Bi2InS3Sc6 [C2/m, No. 12] by vdW-DF3-opt2 => DOS within ~0.4 eV of E_F 0.637 states/eV per atom
ordered W0.5Mo0.5Ru [Pmmm, No. 47] by PET-OMat-S (machine-learned potential) (remark: without LO-TO splitting) => ω_max(Γ) 201 cm-1
BrI3Sn [P21, No. 4] by CAM-B3LYP => calculated band-gap energy 5.02 eV
Cu2HfSTe2 [C2/m, No. 12] by HSE06 hybrid DFT => calculated band-gap energy 1.02 eV
CuPt-type GaSb0.5As0.5, 1 + 1 superlattice by DFT (PBEsol) => DOS within ~0.4 eV of E_F 0.053 states/eV per atom
ordered GaP0.6As0.4 [Cm, No. 8], at 2 GPa by DFT (PBEsol) => calculated band-gap energy 1.24 eV; vs measured: GaP0.6As0.4 (alloy, F-43m) at ambient pressure: band gap 2.1 eV (300 K)
IrNb3Pd2 [P4/mmm, No. 123] by DFT-LDA => DOS within ~0.2 eV of E_F 0.756 states/eV per atom
MoW3 [Immm] by OFR2 => mean atomic volume 15.7 Å^3/atom
BrCs2Hg [Cmcm, No. 63] by PET-OMat-S (machine-learned potential) => polycrystalline shear modulus in the Voigt-Reuss-Hill approximation 2.93 GPa, Young's modulus E in the Hill approximation 7.64 GPa, VRH Poisson's ratio 0.304, v_L (polycrystal) 1.565 km s⁻¹, isotropic aggregate V_S 0.831 km s⁻¹, Debye characteristic temperature from elastic data 73.38 K
Cs2F5Ni [P4/mmm, No. 123], -1.2% uniaxial strain along [001] by sX-LDA => max. atomic spin moment m_s 1.242 μB
Ba4CuZn [P4/mmm] by HSE06 hybrid DFT => lowest zone-center optical phonon frequency (negative if imaginary) 23.43 cm-1
CdTa8 [I4/mmm, No. 139] by PET-OMat-S (machine-learned potential) (remark: without LO-TO splitting) => ω_max(Γ) 168 cm-1
Pt3S2Se3Te [Cm, No. 8] by r2SCAN+rVV10 => mean atomic volume 21.2 Å^3/atom
F3O4PSn3 [R3, No. 146] by DSH => calculated minimum direct energy gap 5.929 eV; vs measured: band gap 4.31 eV (powder, 295 K, diffuse reflectance)
Al2MnS2Se2 [P1, No. 1] by r2SCAN+rVV10 => mean atomic volume 23.0 Å^3/atom
CdMg2Zr2 [I4/mmm, No. 139] by r2SCAN meta-GGA => formation energy -0.04 eV atom⁻¹